DFT results

Crystal  Symmetry  Case  Functional  Remark  Result  measured
Pd2MgCu3  P4/mmm, No. 123  -  r²SCAN+SOC  -  cell volume per atom 14 Å³/atom  -
Ca2Mg3Pd2  C2/m, No. 12  +1% (001) biaxial strain  PBEsol  without LO-TO splitting  ω_max(Γ) 277 cm⁻¹  -
SrZrN2  P4/nmm, No. 129  -  HSE06  -  calculated VBM–CBM gap 2.3 eV  -
tellurobismuthite (Bi2Te3)  -  ε_[11-20] = -3%, uniaxial  RS-DDH  -  calculated direct band gap 0.680 eV  unstrained Bi2Te3 (R-3m): smallest direct gap 0.18 eV
Al2NP  Pmn2_1, No. 31  +3% (001) biaxial strain  PBEsol  -  energy relative to the unstrained structure 21.68 meV atom⁻¹; half-trace of the in-plane stress tensor (compression negative) 7.591 GPa  -
SnHgZn3S3Te2  Cm, No. 8  -  PBEsol  -  cell volume per atom 25 Å³/atom  -
Sn4Ge3PbSi2  R3m, No. 160  -  rev-vdW-DF2  -  average DOS within approximately ±0.4 eV of the Fermi level 0.144 states/eV per atom; ΔE_mix vs. R3m Sn4Ge3Si3 and R3m Sn4Ge3Pb3 38.42 meV atom⁻¹  -
rhombohedral BiAlO3  R3c, No. 161  +2.25% shear, axes [1-100] and [11-20]  PBEsol  -  static k value 54  unstrained BiAlO3 (rhombohedral, R3c): static permittivity 94.2 (ceramic, 298 K)
anatase TiO2  I4_1/amd, No. 141  +2% (100) biaxial strain  GFN1-xTB (tight binding)  -  energy relative to the unstrained structure 2.700 meV atom⁻¹; half-trace of the in-plane stress tensor (compression negative) 2.155 GPa  -
SnZr3CGe3  P3m1  -  PBEsol  -  lowest optical phonon frequency at Γ (imaginary shown as negative) -74.02 cm⁻¹  -
Nb2W5  R-3m, No. 166  +1% (0001) biaxial strain  vdW-DF3-opt2  -  cell volume per atom 16 Å³/atom  -
BaKAuF6  C2  on the lattice of BaAgAuF6  HSE03  doubtful: this method may have relaxed the cell to another structure than the given one  calculated direct band gap 3.288 eV  -
Ca2Mg2Au4AlGa  C222, No. 21  -  r2SCAN  without LO-TO splitting  ω_max(Γ) 319 cm⁻¹  -
ZrTiGe2Si2  C2/m, No. 12  -  PBEsol  -  cell volume per atom 16 Å³/atom  -
BiSeO  I4/mmm  -  r²SCAN0  -  calculated VBM–CBM gap 1.9 eV  -
TaNbN  P4/nmm, No. 129  -  MACE-MPA-0 (machine-learned potential)  -  isotropic shear modulus μ (Hill approximation) 73.99 GPa; polycrystalline Young's modulus (Hill) 205.4 GPa; c11 402.1 GPa; c12 268.0 GPa; c13 227.7 GPa; c33 495.4 GPa  -
SrAgZn2Ga  Imm2  on the lattice of SrMgZn2Ga  HISS  -  average DOS within approximately ±0.2 eV of the Fermi level 0.475 states/eV per atom  -
K3BrCl2F6  C2/m  -  HISS  -  calculated VBM–CBM gap 5.9 eV  -
SrSnTe2  R-3m, No. 166  -  PBEsol  without LO-TO splitting  ω_max(Γ) 134 cm⁻¹  -
AgBO2  C2/m, No. 12  -  PBEsol  -  static k value 7  -
Nb2Au  P-1, No. 2  -  HISS  -  average DOS within approximately ±0.4 eV of the Fermi level 0.620 states/eV per atom  -
Rb4Li4Te3Se  I4mm, No. 107  -  HSE06  -  maximum zone-centre vibrational frequency of the computational cell 331.2 cm⁻¹; ΔE_mix vs. P4/nmm RbLiTe and P4/nmm RbLiSe 7.804 meV atom⁻¹  -
HfTaCu  I4mm, No. 107  -  RPA@r²SCAN  -  formation enthalpy 0.1 eV per atom  -
MgCd2S3  Immm, No. 71  -  r2SCAN  -  formation enthalpy -1.0 eV per atom  -
CsRbSn2O3  C2, No. 5  -  PBEsol  -  formation enthalpy -1.5 eV per atom  -
Mg4CuAg2  R-3m  -  r²SCAN+SOC  -  cell volume per atom 19 Å³/atom  -
CaCd2ZnTe4  R3m, No. 160  -  r²SCAN+D4  -  calculated VBM–CBM gap 1.3 eV  -
InNbO4  Pnc2, No. 30  -  r²SCAN+D3(BJ)  -  cell volume per atom 12 Å³/atom  InNbO4 (P2/c): volume 11.96 Å³/atom (diffraction)
In2Al2As3Sb  R3m, No. 160  ε_[1-100] = +2%, uniaxial  PET-OMat-S (machine-learned potential)  -  energy relative to the unstrained structure 2.263 meV atom⁻¹; stress along the uniaxial loading direction (positive for tension) 1.289 GPa  -
La2PtS  R-3m, No. 166  -  LDA  -  cell volume per atom 25 Å³/atom  -
Sc2CF2  R-3m, No. 166  +2.25% (0001) biaxial strain  PET-MAD-S 1.6+D3(BJ) (machine-learned potential)  -  lowest optical phonon frequency at Γ (imaginary shown as negative) 168.5 cm⁻¹  -
CsNdS2  P6_3/mmc, No. 194  -  SOGGA  -  largest atomic spin magnetic moment 2.904 μB  -